Calculated properties

Formula	Space group	observed	Functional	Static permittivity
CaNb2O6	Pbcn	static permittivity = 22.8 (298 K, component 11, at 5-500 kHz)	HSE06+D3	17.7
euclase (BeAlSiO4(OH))	-	static permittivity = 6.64 (a mean over directions, by parallel-plate capacitance, on a single crystal)	B3LYP	6.6